Simulation summary

According to LDA, PbCd3Se4 in Cm (+2.4% biaxial strain in the (100) plane) has an average of the two in-plane principal stresses (tension taken as positive) of 1.568 GPa and a reciprocal of the direction-averaged inverse hole effective mass of 0.628 m_0.

According to PBEsol, BaAg₅ in P6/mmm (remark: without LO-TO splitting) has a highest optical phonon frequency at Γ of 170 cm^-1.

At the PET-OMat-S (machine-learned potential) level, NiAg₃Al₃ in Cm shows a mean atomic volume of 15.5 Å3/atom.

At the PBE level, BeO in F-43m (+0.8% biaxial strain in the (111) plane) shows a total energy per atom referenced to zero strain of 1.319 meV/atom and an average of the two in-plane principal stresses (tension taken as positive) of 4.137 GPa.

According to r2SCAN+SOC, ThRh₂ in P6₃/mmc (pressurized to 3 GPa) has a N(E) within ~0.2 eV of EF of 0.243 states/eV per atom.

According to PBEsol, YSc2In3N6 in C2/m (+1.6% uniaxial strain along [010], other dimensions held) (remark: doubtful: the gap is so narrow that the bands may be crossed or inverted) has a calculated energy gap of 0.08 eV.

Experiment gives unstrained LaRhGe3 (I4mm) a band gap of 0 eV (a metal, no gap). At the AM05 level, LaRhGe₃ in I4mm (biaxially strained by +2.4% in the (110) plane, cell otherwise fixed) shows a calculated energy gap of 0.00 eV.

As measured, Cu2O (Pn-3m) has a band gap of 2.1 eV (298 K). According to HSE06, cuprite cuprous oxide has a calculated energy gap of 1.78 eV.

According to r2SCAN, Ba₂SrTi₃O₉ in Pmm2 (+1% [100] uniaxial strain, lateral dimensions fixed) has a nearest-neighbor distance averaged over all atoms of 2.094 Å, a shortest Ba–neighbor distance in the first coordination shell of 2.795 Å and a maximum first-shell bond length around barium of 2.897 Å.

At the r2SCAN+rVV10 level, NbAlB₄ in Pmmm (ε_biax = +2.4% in the (100) plane) shows a N(E) within ~0.2 eV of EF of 0.206 states/eV per atom.

In experiments on unstrained Sn2P2O7 (P-1), the volume is 15.19 Å³/atom (293 K, diffraction). At the LDA level, alpha-stannous pyrophosphate in P2₁/c (ε_biax = -1.5% in the (001) plane) shows a mean atomic volume of 14.0 Å3/atom.

At the LDA+SOC level, MgSnSb₂ in R3m shows a mean atomic volume of 33.5 Å3/atom.

At the PBEsol level, Ga₃AlP₂As₂ in P3m1 shows a ΔEf of -0.38 eV per atom.

According to PBE, a sheet of ordered Hf₀.₆Zr₀.₄S₂ (uniaxially strained by +1.5% along a shortest lattice vector) has a calculated energy gap of 1.27 eV.

According to PBE, BaCaHfTiO₆ in F4̄3m (remark: doubtful) has a reciprocal of the direction-averaged inverse hole effective mass of 1.209 m_0.

According to MACE-MPA-0 (machine-learned potential), Hf2SiN4 in Imma has a VRH shear modulus G of 94.49 GPa, an aggregate Young's modulus Y (VRH) of 246.0 GPa, a Poisson's ratio (Hill) of 0.302, a polycrystalline longitudinal sound velocity of 6.087 km s⁻¹, an isotropic aggregate VS of 3.243 km s⁻¹ and a Debye temperature (elastic) of 475.9 K.

According to PBE, WVS₂Te₂ in P3m1 has a density of states at the Fermi level of 0.275 states/eV per atom, a near-EF spin polarization of -51.84 % and a largest local spin magnetic moment μ_spin of 0.842 μ_B.

At the r2SCAN level, BaCa₂Fe₆O₁₂ in P6̄ shows a calculated lowest unoccupied minus highest occupied band energy on the Brillouin-zone sampling grid (can exceed the band gap, 0 if smaller than 0.1 eV) of 1.12 eV.

According to PBE+D3(BJ), TaMo₃S₈ in P6̄m2 has a mean atomic volume of 17.7 Å3/atom.

According to PBE+D3(BJ), TaMoS₂Se₂ in P6̄m2 (ε_biax = -1.5% in the (0001) plane) has a calculated energy gap of 0.00 eV.

At the PBEsol level, NbSe2F in P212121 shows a mean atomic volume of 23.9 Å3/atom.

At the PBE level, PbSnCl₄ in R3̄m (ε_biax = -1.2% in the (112̄0) plane) shows a total energy per atom referenced to zero strain of 1.250 meV/atom and an average of the two in-plane principal stresses (tension taken as positive) of -0.585 GPa.

According to LDA, Li2TaSbO6 in C2/m has a lowest zone-centre optic mode frequency (negative when imaginary) of 31.12 cm^-1.

At the LDA level, LiFeS₂ in P3̄m1 shows a N(E) within ~0.2 eV of EF of 0.869 states/eV per atom, an average band velocity magnitude at EF of 1.403 10⁵ m/s, a near-EF spin polarization of -82.52 % and a largest local spin magnetic moment μ_spin of 0.847 μ_B.